DFT results

Hf$_2$TiVN$_4$ (space group P2/m) | PBEsol (remark: doubtful: it includes the strain energy of another functional's geometry) | E$_{form}$ -1.72 eV atom⁻¹
Al12As9SbP2 (space group Pm), +1.2% biaxial strain in the (010) plane | PBEsol | harmonic mean of the directional hole effective masses 0.239 mₑ
rock-salt titanium mononitride (space group Fm$\bar{3}$m), biaxial ε$_∥$ = +1%, (110) plane | PET-OMAD-S (machine-learned potential) | average volume per atom 9.4 Å³/atom; vs measured: unstrained TiN (Fm-3m): volume = 9.49 Å³/atom (diffraction)
LN (space group C2/m), +1% biaxial (001) strain at constant perpendicular cell length | HSE06@PBE | computed E$_g$ (direct) 5.682 eV; vs measured: unstrained LiNbO3 (R3c): smallest direct gap = 3.8 eV (single crystal, optical absorption)
Sr2HfZrO6 (space group P4/mmm) | HSE06@PBE | computed E$_{gap}$ 5.30 eV
KNaH$_2$Se$_2$ (space group Pm), in the KNaH$_2$S$_2$ lattice | PBE | computed E$_g$ (direct) 2.437 eV
FeB-type titanium monosilicide (space group Pnma), -1.5% strain applied along the [010] axis | PBE | a-axis lattice constant 6.580 Å | b-axis length 3.594 Å | lattice parameter c 5.019 Å | density ρ 4.251 g/cc | ⟨d$_{NN}$⟩ 2.479 Å | shortest center-to-vertex distance in the Ti coordination polyhedron 2.566 Å; vs measured: TiSi (Pnma): a = 6.55, b = 3.64, c = 4.99 Å (published cell of synthetic TiSi, on the paper's own axes); unstrained TiSi (yeite, FeB type, Pnma): density = 4.24 g/cm³ (single crystal, calculated from EBSD cell and empirical formula)
Pt$_2$SSe (space group P$\bar{6}$m2) | PBE (remark: without LO-TO splitting) | top zone-centre optical mode 164 1/cm
Al$_3$PAs$_2$ (space group Cmc2$_1$) | PET-OMat-S (machine-learned potential) | Debye temperature Θ$_D$ from the average sound velocity 424.5 K
LiAgF$_4$ (space group P2$_1$/c), +1.5% strain applied along the [100] axis | PBE0@PBE | computed E$_g$ (direct) 4.529 eV
Sc$_2$InGaO$_6$ (space group R3), +1.5% biaxial (0001) strain at constant perpendicular cell length | PBE | electron effective mass m* 0.42 mₑ
MgCd2Se3 (space group I-4m2) | PBE | average volume per atom 28.8 Å³/atom
tetragonal strontium titanium oxide, under uniaxial strain of +2% in the [001] direction, other dimensions fixed | PBEsol (remark: without LO-TO splitting) | top zone-centre optical mode 795 1/cm; vs measured: unstrained SrTiO3 (cubic perovskite, Pm-3m): highest zone-centre phonon = 546.1 cm⁻¹ (single crystal, 300 K, FTIR reflectivity)
Sr2HfNbO6 (space group I4/m), -1.5% biaxial strain in the (100) plane | PET-OMat-S (machine-learned potential) | strain-induced change in total energy 5.726 meV atom⁻¹ | average of the two in-plane principal stresses (tension taken as positive) -4.507 GPa
SnSi$_2$Ge$_3$ (space group Cc) | PET-OMat-S (machine-learned potential) | E$_{form}$ 0.05 eV atom⁻¹
Ag$_3$Co$_3$Sn$_2$ (space group R3m), spin polarization neglected | PBE | a-axis lattice constant 4.430 Å | lattice parameter c 22.16 Å | density ρ 9.758 g/cc | ⟨d$_{NN}$⟩ 2.655 Å
CoNi3Si4 (space group Pm) | PET-MAD-S 1.6 (machine-learned potential) | average volume per atom 11.8 Å³/atom
cupric bromide, sheet | PBEsol | lowest Γ-point phonon frequency excluding acoustic modes (imaginary reported as negative) 15.05 1/cm
Na$_2$V$_2$O$_3$S$_3$ (space group R3m) | r2SCAN | average volume per atom 14.6 Å³/atom
Ba$_2$SrTi$_3$O$_9$ (space group P4mm), biaxial ε$_∥$ = +1.2%, (001) plane | rigid-ion Morse (force field) (remark: doubtful) | average volume per atom 12.7 Å³/atom
TiYO$_3$ (space group P3m1), under an applied pressure of 5 GPa | PBE | a-axis lattice constant 3.468 Å | lattice parameter c 5.599 Å | density ρ 5.261 g/cc | ⟨d$_{NN}$⟩ 2.117 Å | shortest center-to-vertex distance in the O coordination polyhedron 2.012 Å | distance from oxygen to the furthest atom in its first coordination sphere 2.908 Å
MgHgF$_4$ (space group Cmmm), biaxial ε$_∥$ = +1.6%, (100) plane | CHGNet 0.3.0 (machine-learned potential) | strain-induced change in total energy 3.274 meV atom⁻¹ | average of the two in-plane principal stresses (tension taken as positive) 2.164 GPa
Pb$_4$C$_3$Ge (space group P$\bar{4}$m2), under an applied pressure of 4 GPa | PBEsol | average volume per atom 20.4 Å³/atom
AlB$_3$N$_4$ (space group Imm2) | PBE+D3(BJ) | a-axis lattice constant 2.638 Å | b-axis length 13.29 Å | lattice parameter c 4.707 Å | density ρ 2.324 g/cc | ⟨d$_{NN}$⟩ 1.499 Å
germanium(II) oxide (space group P4/nmm), under an applied pressure of 0.5 GPa | r²SCAN+rVV10 (remark: without LO-TO splitting) | top zone-centre optical mode 522 1/cm
MgZnO2 (space group P-4m2), -3% biaxial strain in the (001) plane | LDA | low-frequency dielectric constant 6.9
boron nitride (space group Fmm2), biaxial ε$_∥$ = -2.4%, (010) plane | rev-vdW-DF2 | computed E$_g$ (direct) 4.677 eV; vs measured: BN (hexagonal (h-BN), P63/mmc): smallest direct gap = 6.45 eV (film, doped, 300 K, photocurrent excitation spectroscopy)
AgCuO$_4$ (space group Imma) | PBE | DOS within ~0.4 eV of E$_F$ 0.702 states/eV per atom | spin polarisation in the vicinity of the Fermi level -2.41 % | maximum site-projected spin moment 0.039 Bohr magnetons
rock-salt lead(II) selenide (space group Fm$\bar{3}$m) | PBEsol | incompressibility 54 GPa; vs measured: bulk modulus = 47.7 GPa (cubic, from elastic constants)
Al$_2$Ga$_2$PAs$_3$ (space group R3m) | PBEsol | harmonic mean of the directional hole effective masses 0.168 mₑ
Hg$_2$AuBi (space group F$\bar{4}$3m) | PBE | lowest Γ-point phonon frequency excluding acoustic modes (imaginary reported as negative) 39.86 1/cm
InGaN$_2$ (space group Cm), under uniaxial strain of +1.6% in the [100] direction, other dimensions fixed | GLLB-SC | electron effective mass m* 0.08 mₑ